Formula  Symmetry  Method  Atomic volume [Å^3/atom]  lab value
lead tetraborate  Pmn2₁  hybrid DFT (HSE06)  8.6  volume 8.58 Å³/atom (293 K, diffraction)